[HSE06 hybrid DFT] ordered Sn0.2Ge0.8S (C2/m), on the lattice of SnGe4Se5: theoretical band gap E_g = 0.39 eV
[HSE06+D3(BJ)] C6F4S4 (P21/c): theoretical band gap E_g = 1.84 eV
[HSE06 hybrid DFT] InScS2 (P2): theoretical band gap E_g = 0.31 eV
[HSE06 hybrid DFT] ordered Cu2Te0.5Se2.5 (I4/m): theoretical band gap E_g = 0.00 eV
[GGA-PBEsol] Ta3WS6 (R3), +2.4% uniaxial strain along [11-20], other dimensions held: theoretical band gap E_g = 0.00 eV
[r²SCAN+rVV10] C2H12Ga2N2 (P21/c): theoretical band gap E_g = 5.13 eV
[HSE06 hybrid DFT] AlPb2TaO6 (Fm-3m): theoretical band gap E_g = 3.77 eV
[HSE06 hybrid DFT] InAl3As2P2 (P3m1): theoretical band gap E_g = 2.25 eV
[GFN1-xTB (tight binding)] ordered Si0.4Ge0.6 (R3m), at 6 GPa (remark: doubtful: the gap is so narrow that the bands may be crossed or inverted): theoretical band gap E_g = 0.05 eV [experiment: Si0.4Ge0.6 (alloy, amorphous): optical gap 1.41 eV (film, hydrogenated alloy)]
[HSE06 hybrid DFT] rhombohedral ScCuO2: theoretical band gap E_g = 3.66 eV [experiment: optical gap 3.88 eV (3-layer polytype, powder, UV-vis absorption spectra)]
[HSE06 hybrid DFT] LiBa4Bi3O12 (Im-3m), -2% uniaxial strain along [111] (remark: doubtful: two programs disagree under PBEsol): theoretical band gap E_g = 2.07 eV
[HSE06 hybrid DFT] HfZrTi6Mn4 (I4/mmm), at 10 GPa: theoretical band gap E_g = 0.00 eV
[PBEsol+DMFT] SrCoAl2 (Cmcm): theoretical band gap E_g = 0.00 eV
[HSE06 hybrid DFT] In2AlSb3 (I4/mmm), +3% uniaxial strain along [110]: theoretical band gap E_g = 0.00 eV
[HSE06 hybrid DFT] Zr4Mn2Ir4NiPtAl4 (I-42m): theoretical band gap E_g = 0.00 eV
[MS-B86bl] Zr2Al3 (Fdd2), -3% biaxial strain in the (001) plane, other dimensions held: theoretical band gap E_g = 0.00 eV
[HSE06 hybrid DFT] Sr2Co2GeSi (P4mm): theoretical band gap E_g = 0.00 eV
[B3LYP] In3AlSb4 (Amm2): theoretical band gap E_g = 0.95 eV
[DD-r²SCANH] SrTaBiO6 (P312): theoretical band gap E_g = 3.86 eV
[HSE06 hybrid DFT] Cd3Pb2Se5 (Imm2), on the lattice of Cd3Hg2Se5: theoretical band gap E_g = 1.75 eV
[HSE06 hybrid DFT] Pb2Hg2ZnTe5 (I-4m2): theoretical band gap E_g = 0.99 eV
[GGA-PBEsol] ordered NiSi0.5Ge0.5 (Fm-3m), at 4 GPa: theoretical band gap E_g = 0.00 eV
[GW (G0W0 from HSE06)] Cs2Ag2HfS4 (C222): theoretical band gap E_g = 3.48 eV
[r²SCANh] Lu2SeO5 (Aem2), on the lattice of Bi2SeO5: theoretical band gap E_g = 5.28 eV
[HSE06 hybrid DFT] Pb2ZnO3 (P-3m1): theoretical band gap E_g = 0.72 eV
[vdW-DF-cx] CuZnO2 (P3m1), +1% uniaxial strain along [1-100]: theoretical band gap E_g = 0.00 eV
[vdW-DF-cx] CdFe3N4 (Pc): theoretical band gap E_g = 0.00 eV
[DFT-LDA] Ta3PbC (Cmcm): theoretical band gap E_g = 0.00 eV
[v2-sregTM] Ni7Cu2 (P-31m): theoretical band gap E_g = 0.00 eV
[vdW-DF-cx] C10H8N2S2 (P21/c): theoretical band gap E_g = 2.87 eV
[rev-vdW-DF2] Ni2Se3 (Cmcm), on the lattice of Pd2Se3: theoretical band gap E_g = 0.18 eV
[r2SCAN meta-GGA] Gd2Pd6In (P-3m1): theoretical band gap E_g = 0.00 eV